{"compound": "scheelite-type lead tungsten oxide", "method": "optB88-vdW", "C33 [GPa]": 94.6, "C44 [GPa]": 25.8, "C66 [GPa]": 40.9}
{"compound": "orthorhombic Ba3Tb2P4S16", "space_group": "Pbcn", "method": "HSE06+D3", "remark": "4f levels left out", "calculated direct gap E_g^dir [eV]": 3.36}
{"compound": "orthorhombic Rb2AgVS4", "space_group": "Fddd", "system": "r2SCAN+rVV10 optimized structure", "method": "PBEsol with its own U and V", "calculated E_g [eV]": 1.80}
{"compound": "tetragonal Zr2Ga", "space_group": "I4/mcm", "method": "PBE+D3", "total magnetic moment per atom [μB per atom]": 0.00}
{"compound": "orthorhombic La3LuSe6", "space_group": "Pnnm", "method": "HSE06+D3", "cell length a [Å]": 14.472, "b-axis lattice constant [Å]": 17.395, "lattice parameter c [Å]": 4.113, "measured": "a = 14.62, b = 17.574, c = 4.154 Å (193 K, diffraction, on the paper's own axes)"}
{"compound": "spinel zinc gallium oxide", "space_group": "Fd-3m", "method": "SCAN", "C33 [GPa]": 273, "C44 [GPa]": 124, "C66 [GPa]": 124}
{"compound": "VMoO5", "space_group": "P4/n", "system": "on the r2SCAN+U+rVV10 structure", "method": "HLE17", "calculated E_g [eV]": 1.67, "measured": "optical gap 0.9 eV (direct allowed extrapolation, lower of two edges, photoacoustic spectroscopy)"}
{"compound": "orthorhombic YCu2", "space_group": "Imma", "method": "GGA-PBEsol", "C33 [GPa]": 135, "C44 [GPa]": 15.5, "C66 [GPa]": 16.6}
{"compound": "hexagonal GdAgGe", "space_group": "P-62m", "method": "BEEF-vdW", "V/N [Å³ per atom]": 22.0, "measured": "volume 20.92 Å³/atom (diffraction)"}
{"compound": "monoclinic diphosphorus pentaselenide", "space_group": "P2_1/c", "method": "B3LYP", "remark": "it relaxed far from the starting structure", "calculated direct gap E_g^dir [eV]": 2.99}
{"compound": "Mn5Si3-type Y5Si3", "method": "LDA", "V/N [Å³ per atom]": 23.2}
{"compound": "Er3Al5O12 garnet", "method": "PBE+D3", "cell length a [Å]": 11.970, "measured": "a = 11.993 Å (garnet)"}
{"compound": "C15 ScCo2", "method": "revPBE+D3", "cell length a [Å]": 6.781, "measured": "a = 6.921 Å (C15 Cu2Mg type)"}
{"compound": "HgIn2Te4", "space_group": "I-42m", "method": "HSEsol", "calculated E_g [eV]": 1.17, "measured": "band gap 0.9 eV (defect stannite, single crystal, 300 K, direct, E perpendicular to c, electroreflectance)"}
{"compound": "RbCuZrS3", "space_group": "Cmcm", "method": "r²SCAN", "V/N [Å³ per atom]": 22.9}
{"compound": "monoclinic K2Sn2S5", "space_group": "C2/c", "method": "r2SCANh", "cell length a [Å]": 11.125, "b-axis lattice constant [Å]": 7.833, "lattice parameter c [Å]": 11.635, "β [deg]": 108.36}
{"compound": "rhombohedral bismuth iron oxide", "method": "BEEF-vdW", "bulk modulus B [GPa]": 88, "measured": "bulk modulus 100 GPa (powder, synchrotron XRD in a diamond anvil cell at room temperature)"}
{"compound": "Fe2MnGa", "space_group": "Fm-3m", "method": "revPBE+D3", "local spin moment on Fe [μB]": 0.00, "local spin moment on Mn [μB]": 2.24}
{"compound": "SeCl4", "space_group": "C2/c", "method": "rVV10", "cell length a [Å]": 16.260, "b-axis lattice constant [Å]": 9.959, "lattice parameter c [Å]": 14.615, "β [deg]": 116.80}
{"compound": "orthorhombic europic fluoride", "space_group": "Pnma", "method": "BLYP", "calculated direct gap E_g^dir [eV]": 0.10}
{"compound": "tetragonal lithium yttrium tetrafluoride", "space_group": "I4_1/a", "method": "PBE0", "ΔE_f [eV atom⁻¹]": -3.95}
{"compound": "AlB2-type magnesium diboride", "space_group": "P6/mmm", "method": "r2SCAN+D4", "shear modulus (isotropic average) [GPa]": 131, "Young's modulus (isotropic average) [GPa]": 308, "orientation-averaged Poisson's ratio": 0.171, "C11 [GPa]": 456, "C12 [GPa]": 52.7, "C13 [GPa]": 34.4, "measured": "shear modulus 115.6 GPa (polycrystal, 295 K, resonant ultrasound spectroscopy), Young's modulus 272.5 GPa (ceramic, resonant ultrasound spectroscopy), Poisson's ratio 0.181 (ceramic, resonant ultrasound spectroscopy)"}
{"compound": "B19 TiPd", "method": "OFR2", "cell length a [Å]": 4.547, "b-axis lattice constant [Å]": 2.761, "lattice parameter c [Å]": 4.841, "measured": "a = 4.55 Å (powder, X-ray diffraction, on the paper's own axes)"}
{"compound": "orthorhombic EuCdGeSe4", "space_group": "Ama2", "method": "HSE06+D3", "V/N [Å³ per atom]": 26.1}
{"compound": "cassiterite (tin(IV) oxide)", "method": "vdW-DF2", "shear modulus (isotropic average) [GPa]": 76.8, "Young's modulus (isotropic average) [GPa]": 197, "orientation-averaged Poisson's ratio": 0.282, "C11 [GPa]": 186, "C12 [GPa]": 126, "C13 [GPa]": 107, "measured": "shear modulus 101.8 GPa (cassiterite (rutile structure), 298 K, isotropic average), Young's modulus 236 GPa (298 K), Poisson's ratio 0.29 (298 K), C11 261.7 GPa (single crystal), C12 177.2 GPa (single crystal), C13 156 GPa (single crystal, ultrasonic pulse superposition)"}
{"compound": "tetragonal EuIr2Si2", "space_group": "I4/mmm", "method": "revPBE", "local spin moment on Eu [μB]": 6.63}
{"compound": "BaNiF4", "space_group": "Cmc21", "method": "HSE06+D3", "calculated direct gap E_g^dir [eV]": 6.22}
{"compound": "strontianite (strontium carbonate)", "space_group": "Pnma", "method": "LDA", "C33 [GPa]": 123, "C44 [GPa]": 42.6, "C66 [GPa]": 29.8}
{"compound": "alpha-quartz-type gallium(III) arsenate", "space_group": "P3_121", "method": "vdW-DF2", "cell length a [Å]": 5.108, "lattice parameter c [Å]": 11.751, "measured": "a = 4.986, c = 11.375 Å (173 K, diffraction)"}
{"compound": "empressite (AgTe)", "method": "vdW-DF3-opt2", "V/N [Å³ per atom]": 25.8, "measured": "volume 25.74 Å³/atom (diffraction)"}
{"compound": "orthorhombic iridium disulphide", "space_group": "Pnma", "method": "GGA-PBE", "cell length a [Å]": 20.033, "b-axis lattice constant [Å]": 3.609, "lattice parameter c [Å]": 5.681, "measured": "a = 19.791, b = 3.567, c = 5.624 Å (diffraction, on the paper's own axes)"}
{"compound": "xenotime thulium(III) phosphate", "method": "vdW-DF-cx", "cell length a [Å]": 6.808, "lattice parameter c [Å]": 5.960, "measured": "a = 6.829, c = 5.98 Å (diffraction)"}